ZrS₂ (P3̄m1) by LDA → cell volume per atom 20.9 Å3/atom
TiSrO₃ (Pm3̄m), fixed SrNbO₃ cell by PBE → mean nearest-neighbour (NN) spacing 2.199 Å, mean Ti-site bond distance (CN = 6) 2.031 Å
VGaO₄ (Cmmm) by LAK → harmonic mean of the directional hole effective masses 1.825 m₀
Na₂Br₃ (R3̄c) by PBEsol → heat of formation -1.17 eV per atom
β-PbF₂, biaxial ε_∥ = +1.5%, (111) plane by PBEsol → cell volume per atom 17.3 Å3/atom [lab value: unstrained PbF2 (Fm-3m): volume = 18.02 Å³/atom (diffraction)]
YAlO3 (R-3c) by PBE → density 5.254 g/cc, mean nearest-neighbour (NN) spacing 1.975 Å, lattice parameter a 5.305 Å, unit-cell parameter c 12.75 Å, mean Y-site bond distance (CN = 3) 2.246 Å [lab value: YAlO3 (perovskite, Pnma): density = 5.35 g/cm³ (from unit-cell volume)]
hexagonal CdS, biaxial ε_∥ = +1.2%, (112̄0) plane by LDA → cell volume per atom 24.0 Å3/atom [lab value: unstrained CdS (P63mc): volume = 25.12 Å³/atom (diffraction)]
Te2MoO9 (P4/mmm) by PET-OMat-S (machine-learned potential) → bulk modulus 158 GPa
Ga₄PAs₃ (Amm2), biaxial ε_∥ = -3%, (001) plane by PBEsol → calculated min. direct gap 0.798 eV [lab value: Ga4PAs3 (alloy, F-43m): band gap = 1.72 eV (film, photoluminescence)]
SnGe₂O₆ (C2), (001) in-plane biaxial strain of +2.4%, no out-of-plane cell relaxation by TPSS → effective mass of electrons 0.44 m₀
SbSeS (C2/m), at 1.5 GPa by HSE06 → calculated min. direct gap 1.298 eV
AlInN₂ (P3m1), biaxial ε_∥ = -1%, (0001) plane by SevenNet-0 (machine-learned potential) → cell volume per atom 13.1 Å3/atom
LiMnO2 (P2/c), at 2 GPa by PBE → cell volume per atom 9.2 Å3/atom [lab value: LiMnO2 (Pmmn) at ambient pressure: volume = 9.17 Å³/atom (diffraction)]
Ti₃SrBa₂O₉ (Cmmm), at p = 20 GPa by PET-MAD-S 1.6 (machine-learned potential) → cell volume per atom 11.3 Å3/atom
MoCo9 (P-6m2) by PET-OMat-S (machine-learned potential) → lowest Γ-point phonon frequency excluding acoustic modes (imaginary reported as negative) 46.57 cm^-1
fcc Pm by LDA → bulk modulus 40 GPa [lab value: Pm (P63/mmc): bulk modulus = 38 GPa (298 K)]
HgZnSeTe (P3m1) by r2SCAN (remark: doubtful: the gap is so narrow that the bands may be crossed or inverted) → calculated min. direct gap 0.132 eV
Sc₂Ge₂Te₅ (P3̄m1) by LDA → cell volume per atom 27.1 Å3/atom
Zn₆SSe₃Te₂ (P3m1) by PW91 → effective mass of electrons 0.08 m₀
c-ZrO₂, at p = 4 GPa by LDA → lowest Γ-point phonon frequency excluding acoustic modes (imaginary reported as negative) 284.5 cm^-1
Cd₅SSe₄ (R3m), biaxial ε_∥ = +1%, (001) plane by PBEsol → harmonic mean of the directional hole effective masses 0.154 m₀, energy relative to the unstrained structure 1.263 meV/atom, mean biaxial stress (tension positive) 0.875 GPa
zinc-blende SiC by PET-OMat-S (machine-learned potential) → energy relative to the P3m1 phase -4.09 meV/atom
Cd4TeSeS2 (Cm) by SevenNet-l3i5 (machine-learned potential) → arithmetic mean of the Voigt and Reuss shear moduli 13.67 GPa, aggregate Young's modulus Y (VRH) 37.33 GPa, ν_VRH 0.365, longitudinal sound speed in the polycrystalline material 3.564 km/s, polycrystalline transverse sound velocity 1.642 km/s, θ_D from the mean sound velocity 178.3 K
Ga₃Rb (I4̄m2), biaxial ε_∥ = +1.2%, (100) plane by PBE → lattice parameter a 6.439 Å, unit-cell parameter c 15.43 Å, density 4.591 g/cc, mean nearest-neighbour (NN) spacing 2.868 Å, min. Ga–1NN distance 2.506 Å, d_max from Ga to its first coordination shell 2.889 Å [lab value: unstrained Ga3Rb (Ga3Rb type, I-4m2): a = 6.315, c = 15 Å]
VNb₂ScB₄ (P1), P1 ordered phase, 59% dissimilar pairs by vdW-DF-cx → average DOS within approximately ±0.4 eV of the Fermi level 0.431 states/eV per atom
B5P3As2 (R3m) by LDA (remark: doubtful: it includes the strain energy of another functional's geometry) → heat of formation -0.26 eV per atom
Ge₂SSe (P4/nmm) by PET-MAD-S 1.6 (machine-learned potential) → heat of formation -0.17 eV per atom
Ru₂BiAsO₆ (R3) by PBEsol → cell volume per atom 11.5 Å3/atom
SnPb₂I₆ (P3̄m1) by r2SCAN+rVV10 → elastic stiffness c13 9.12 GPa, elastic stiffness c33 19.41 GPa, elastic stiffness c44 6.66 GPa, ν_VRH 0.285
TiGeO4 (Cmmm), at 2.5 GPa by GW (G₀W₀@PBEsol) → calculated min. direct gap 2.996 eV
Ca3Co2TiO8 (P21) by PBE+U → magnetic moment 0.00 μB/atom
MoVH (Cm) by PBEsol → V-site bond distance averaged over the first neighbor shell 1.748 Å